DFT results

Co3 Mn1 (No. 123) was studied in PBEsol, where its density of electronic states g(E) within roughly 0.2 eV on either side of the Fermi level equals 1.403 states/eV per atom, its spin polarization near EF equals -31.52 % and its largest on-site spin moment equals 2.746 μ_B. When Co0.75Mn0.25 (alloy, Fm-3m) is measured, the ordered moment is 0.6 μB (for Co, average moment).